Calculated properties

compound	space group	case	functional	average volume per atom [Å^3/atom]	experiment
hexagonal Hf4InC2Sb	#187	-	SevenNet-l3i5 (machine-learned potential)	17.8	-
trigonal BaBi2O6	#162	-	GGA-PBEsol	17.3	-
orthorhombic Ni3Te2	#63	-	r²SCAN	16.3	Ni3Te2 (P21/m): volume = 17.41 Å³/atom (diffraction)
MgCdSi2As4	Fmm2	-	GGA-PBEsol	23.5	-
tetragonal CoIr2Ni3Si6	#99	-	r²SCAN	12.2	-
tetragonal Ag2InSbSe4	#119	(001) biaxial strain, ε = -1%	CHGNet 0.3.0 (machine-learned potential)	23.8	-
tetragonal Zn2SiSe4	#122	-	r²SCAN	23.3	-
orthorhombic Mg4La2PtZn	#38	-	r²SCAN+SOC	24.0	-
hexagonal ZrTe	#187	uniaxially strained by -1.2% along [11-20]	GGA-PBEsol	23.2	unstrained ZrTe (P-6m2): volume = 23.68 Å³/atom (diffraction)
cubic TbAuCu4	#216	-	GGA-PBEsol	14.3	-
wurtzite ZnTe	P63mc	-1% uniaxial strain along [11-20]	HSE	28.9	unstrained ZnTe (P63mc): volume = 27.59 Å³/atom (diffraction)
triclinic C8H12O4	#2	-	HSE06+D3(BJ)	8.2	volume = 8.83 Å³/atom (296 K, diffraction)
trigonal Zn5HgSe3Te3	#156	at 1.5 GPa	LDA	24.7	-
orthorhombic Zn7S3Se4	#44	(001) biaxial strain, ε = -0.5%	r²SCAN	21.2	-
VAu2	Cmcm	+2.4% biaxial strain in the (010) plane	MACE-MPA-0 (machine-learned potential)	17.3	unstrained VAu2 (Cmcm): volume = 15.93 Å³/atom (diffraction)
Mg2AgAlS4	Aem2	-	HSE	22.1	-
trigonal TiNb3CN3	#156	(0001) biaxial strain, ε = +1.6%	PET-OMAD-S (machine-learned potential)	10.7	-
trigonal Ce2O2S	#164	(0001) biaxial strain, ε = +1%	GGA-PBEsol	17.9	-
tetragonal RuTiTaO6	#102	(001) biaxial strain, ε = -1.5%	GGA-PBEsol	10.7	-
trigonal HfTi2Se6	#162	ordered, space group P-31m, 33% unlike pairs	rev-vdW-DF2	22.5	-
Cd3ZnSSe3	P3m1	+0.75% uniaxial strain along [1-100]	MACE-MPA-0 (machine-learned potential)	27.6	-
V2TaC2	C2/c	-	PET-OMat-S (machine-learned potential)	11.3	-
GaBi3Se2Te4	Imm2	-	PET-MAD-S 1.6 (machine-learned potential)	30.5	-
C6H6N2OTe2	P21	-	rVV10	12.3	-